Simulation summary

Compound, Space group, System, experimental value, Theory, Remark, Result
CrPt4Zn, P4/mmm, -, -, hybrid DFT (HSE06), not the ground state, magnetic moment per atom 0.5 μB per atom
Cu3K2P2Rb, R-3m, -, -, PET-MAD-S 1.6 (machine-learned potential), -, atomic volume 24 Å³/atom
Br2LiO4Sb3, Amm2, +2% biaxial strain in the (100) plane, -, DFT-PBEsol, -, CBM effective mass 0.52 m0
VCo3Se6, R-3, -, -, DFT (r2SCAN), -, highest spin moment of any atom 1.815 μ_B
HfN, P6_3/mmc, -1.5% uniaxial strain along [0001], -, MS-PBEl, doubtful, average Fermi velocity 5.214 10⁵ m/s
La2Cr2CSi2, I4/mmm, at 4 GPa, -, PBEsol+DMFT, -, largest screened d-shell local moment in the paramagnetic phase 0.441 μ_B; largest equal-time local magnetic moment of any d shell 1.949 μ_B; QP mass enhancement 1.267
Ag6GeO8S, I4_1/amd, +0.5% biaxial strain in the (001) plane, unstrained Ag6GeO8S (I41/amd): volume = 14.42 Å³/atom (diffraction), DFT (r2SCAN), -, atomic volume 14 Å³/atom
AlNb2Rh2Sb, I-42d, on the lattice of Nb2Rh2InSb, -, MS2, -, calculated bandgap 0.4 eV
tetragonal urea (CH4N2O), -, at 1 GPa, CH4N2O (P-421m) at ambient pressure: optical gap = 6.18 eV (optical data), HISS, -, calculated minimum direct band gap 7.570 eV; directionally averaged hole effective mass (harmonic mean) 4.407 m0
C6H14O5, C2, at 3 GPa, -, PET-MAD-S 1.6+D3(BJ) (machine-learned potential), -, atomic volume 7 Å³/atom
CaCu2Se2, P-3m1, -, -, SevenNet-0 (machine-learned potential), without LO-TO splitting, highest optical phonon frequency at Γ 191 cm^-1
BiAs2Te3, P-3m1, +2.4% shear strain between [1-100] and [0001], -, sX-LDA, -, calculated minimum direct band gap 0.187 eV
HfO8Ti2V, C222, "+1.6% biaxial strain in the (100) plane, other dimensions held", -, hybrid DFT (HSE06), -, magnetic moment per atom 0.1 μB per atom
Hg3MgS2Se2, Fmm2, -, -, hybrid DFT (HSE06), -, density 6.554 g/cc; mean nearest-neighbour (NN) spacing 2.536 Å; cell length a 8.464 Å; cell length b 8.477 Å; unit-cell parameter c 11.98 Å; mean Hg-site bond distance (CN = 4) 2.621 Å
CrLaRh6, P4/mmm, -, -, DFT (r2SCAN), -, formation energy -0.2 eV atom⁻¹
Li3Mg, Fm-3m, -, -, DFT-PBEsol, -, electronic density of states near the Fermi level (within about 0.2 eV) 0.537 states/eV per atom; average Fermi velocity 7.332 10⁵ m/s; G_H 6.79 GPa; Hill-averaged Young's modulus 18.24 GPa; C11 21.47 GPa; C12 18.23 GPa
RhCd3Cu4, I4/mmm, -, -, hybrid DFT (HSE06), -, formation energy 0.0 eV atom⁻¹
MnS2, P-3m1, "+3.6% biaxial strain in the (0001) plane, other dimensions held", -, hybrid DFT (HSE06), -, magnetic moment per atom 1.0 μB per atom
Pd7PbSb2, Fmmm, on the lattice of Pd7PbAs2, -, DFT (r2SCAN), -, reflectivity R(λ = 589 nm) 64.19 %; optical constant n at 589 nm 1.949; imaginary part of the refractive index at 589 nm 3.616; optical constant n at 193 nm 1.516; imaginary part of the refractive index at 193 nm 1.567
Cu3MnNi2Pd2, P4mm, -, -, PBEsol+SOC, -, electronic density of states near the Fermi level (within about 0.2 eV) 0.886 states/eV per atom; highest spin moment of any atom 3.311 μ_B; largest magnitude of the atomic orbital moment μ_L 0.015 μ_B
Ag6MnNi5, Immm, -, -, vdW-DF-cx, -, electronic density of states near the Fermi level (within about 0.4 eV) 1.113 states/eV per atom; DOS spin polarization near E_F -29.01 %; highest spin moment of any atom 3.754 μ_B
BiS3Sc, P2_1/m, -, -, DFT (r2SCAN), -, atomic volume 26 Å³/atom
C16H6Cl2N4, P2_1/c, at 1 GPa, "C16H6Cl2N4 (P21/c) at ambient pressure: volume = 11.69 Å³/atom (296 K, diffraction)", HSE06+D3(BJ), -, atomic volume 11 Å³/atom
C12H12N2Te2, P-1, at 3 GPa, "C12H12N2Te2 (P-1) at ambient pressure: volume = 11.63 Å³/atom (93 K, diffraction)", r2SCAN+D3(BJ), doubtful: the cell isn't fully relaxed, atomic volume 10 Å³/atom